Calculated properties

crystal & space group & system & theory & remark & atomic volume [Å³ per atom] & experiment \\
\hline
Nb2AsP & Imm2 & - & DFT (PBEsol) & - & 16 & - \\
monoclinic ordered TiTa$_{0.5}$Nb$_{0.5}$O$_{4}$ & Pm & (100) biaxial strain, ε = +2.4% & PET-OMat-S (machine-learned potential) & - & 12 & - \\
hexagonal Ru$_{2}$Si & P6$_{3}$/mmc & pressurized to 16 GPa & rev-vdW-DF2 & - & 13 & - \\
monoclinic TaVO$_{5}$ & P2$_{1}$/m & pressurized to 20 GPa & DFT (PBEsol) & - & 12 & TaVO5 (Pnma) at ambient pressure: volume = 16.19 Å³/atom (diffraction) \\
MgIn2N2 & R-3m & - & DFT (PBE) & - & 15 & - \\
tetragonal Ba$_{2}$TiO$_{4}$ & I4/mmm & - & CHGNet 0.3.0 (machine-learned potential) & - & 16 & Ba2TiO4 (P21/c): volume = 17.61 Å³/atom (diffraction) \\
orthorhombic PtNi$_{3}$Ge$_{4}$ & Pmc2$_{1}$ & [100] axis strained uniaxially by +3% & SevenNet-0 (machine-learned potential) & - & 14 & - \\
tetragonal ordered Sr$_{0.5}$Ca$_{0.5}$ZrO$_{3}$ & P4/mmm & - & DFT (PBE) & - & 14 & - \\
alpha-Co & - & (0001) biaxial strain, ε = +1.6% & DFT (PBE) & - & 11 & unstrained Co (P63/mmc): volume = 11.08 Å³/atom (diffraction) \\
rhombohedral Li$_{2}$SnMoO$_{6}$ & R3 & - & CHGNet 0.3.0 (machine-learned potential) & - & 12 & - \\
FeIr3 & Pm-3m & - & DFT-LDA & doubtful & 13 & - \\
monoclinic ordered Ta$_{0.5}$Nb$_{0.5}$P$_{2}$ & Cm & - & PET-OMat-S (machine-learned potential) & - & 16 & - \\
tetragonal Li$_{2}$ZnSnSe$_{4}$ & I$\bar{4}$ & - & PET-MAD-S 1.6 (machine-learned potential) & - & 25 & Li2ZnSnSe4 (Pc): volume = 24.45 Å³/atom (296 K, diffraction) \\
α-Si$_{3}$N$_{4}$ & P31c & (11$\bar{2}$0) biaxial strain, ε = +1.5% & DFT (PBEsol) & - & 11 & unstrained Si3N4 (P31c): volume = 10.49 Å³/atom (diffraction) \\
orthorhombic Hf$_{2}$ZrGeO$_{8}$ & Pmm2 & - & SevenNet-0 (machine-learned potential) & - & 11 & - \\
ilmenite-type MgGeO$_{3}$ & - & pressurized to 3 GPa & rigid-ion Morse (force field) & - & 10 & MgGeO3 (R-3) at ambient pressure: volume = 9.67 Å³/atom (diffraction) \\
NaCl-type CrC & - & - & DFT (PBEsol) & - & 8 & - \\
orthorhombic HfZr$_{2}$TaSi$_{4}$ & Pmmm & pressurized to 1.5 GPa & PET-MAD-S 1.6 (machine-learned potential) & - & 17 & - \\
tetragonal ordered Mg$_{0.5}$Zn$_{0.5}$O & P$\bar{4}$m2 & (100) biaxial strain, ε = -1.2% & PET-MAD-S 1.6+D3(BJ) (machine-learned potential) & - & 12 & - \\
monoclinic Zr$_{3}$GeO$_{8}$ & P2/m & - & rigid-ion Morse (force field) & - & 12 & Zr3GeO8 (I-42m): volume = 10.91 Å³/atom (diffraction) \\
orthorhombic IrCuF$_{8}$ & Imm2 & [100] axis strained uniaxially by -0.75% & PET-OMat-S+D3(BJ) (machine-learned potential) & - & 13 & - \\
ZrTi3CrN5 & I4mm & - & DFT (PBE) & - & 10 & - \\
hexagonal MoFeSn & P6$_{3}$/mmc & - & PET-OMat-S (machine-learned potential) & - & 16 & - \\
Rb2AgAsI6 & Fm-3m & at 2 GPa & WC & - & 36 & - \\
In2GaAlN4 & P3m1 & +1.6% biaxial strain in the (0001) plane & DFT (PBEsol) & - & 13 & - \\
ε-Ag$_{3}$Sn & Pmmn & [100] axis strained uniaxially by +1.5% & DFT (PBE) & - & 20 & unstrained Ag3Sn (Pmmn): volume = 18.49 Å³/atom (diffraction) \\
hexagonal NbSnS$_{2}$Se$_{2}$ & P$\bar{6}$m2 & - & PBE+D3(BJ) & - & 21 & - \\
Li6LaYAs4 & P2/m & - & DFT (PBE) & - & 18 & - \\
tetragonal CuPt & P4/mmm & pressurized to 3 GPa & DFT (PBE) & - & 14 & - \\
orthorhombic PtAgCuAl & Pmmm & (001) biaxial strain, ε = -1% & DFT (PBE) & - & 15 & - \\
rhombohedral HfVO$_{4}$ & R$\bar{3}$m & - & MACE-MPA-0 (machine-learned potential) & - & 10 & - \\
rhombohedral Ba$_{2}$LaTaO$_{6}$ & R$\bar{3}$ & - & PET-OMAD-S (machine-learned potential) & - & 16 & - \\